Calculated properties

Mg2HfGeO6 (space group R3, No. 146) by GGA-PBE -> E_form -2.60 eV atom⁻¹
MgZn2O3 (space group P-3m1, No. 164), under 3 GPa pressure by GGA-PBE -> average volume per atom 9.8 Å^3/atom
α-quartz SiO2 (space group P3221), -4.5% biaxial strain in the (0001) plane by GGA-PBE -> average volume per atom 11.6 Å^3/atom [experiment: unstrained SiO2 (P3221): volume 12.58 Å³/atom (298 K, diffraction)]
BiSb3SeTe5 (space group R3m) by PBE+D3(BJ) -> E_form -0.18 eV atom⁻¹
LuNi2Si2 (space group I4/mmm, No. 139) by GGA-PBEsol -> ρλ along the c-axis 6.830 10⁻¹⁶ Ω m²
zinc-blende GaN (space group F-43m) by DFT-LDA -> G_Hill 111.1 GPa, polycrystalline Young's modulus (Hill) 281.4 GPa, elastic constant C11 286.4 GPa, elastic constant C12 157.9 GPa, elastic constant C44 160.3 GPa [experiment: C11 285 GPa (4.7 K, picosecond acoustics); GaN (F-43m): Young's modulus 293 GPa (film, Berkovich nanoindentation), C12 149 GPa (film, 515 nm, 295 K, surface Brillouin scattering), C44 157.7 GPa (film, 515 nm, 295 K, surface Brillouin scattering); GaN (P63mc): shear modulus 118 GPa]
MoSSe (space group P-6m2, No. 187), (0001) biaxial strain, ε = +0.8% by PBE+D3(BJ) (remark: doubtful) -> one-third of the trace of the high-frequency dielectric tensor 13.90
Ti2ZrS3Se3 (space group P3m1) by PBE+D3(BJ) -> average volume per atom 20.4 Å^3/atom
Pb2ZrTiO6 (lead zirconate titanate 50/50) (space group P4mm, No. 99) by GGA-PBEsol (remark: doubtful) -> electron effective mass 0.82 m0
Sb2Te3, sheet, -0.8% uniaxial strain along a shortest lattice vector by DFT-LDA -> strain energy Es 0.390 meV atom⁻¹, uniaxial stress (tension positive) -0.513 N/m
SnGeO4 (space group I-4m2), +2.4% uniaxial strain along [001] by GW (G0W0@PBE) -> theoretical E_gap 2.37 eV
WC-type niobium(III) nitride (space group P-6m2, No. 187), (11-20) biaxial strain, ε = +1.5% by SevenNet-l3i5 (machine-learned potential) -> average volume per atom 11.3 Å^3/atom [experiment: unstrained NbN (P-6m2): volume 10.44 Å³/atom (diffraction)]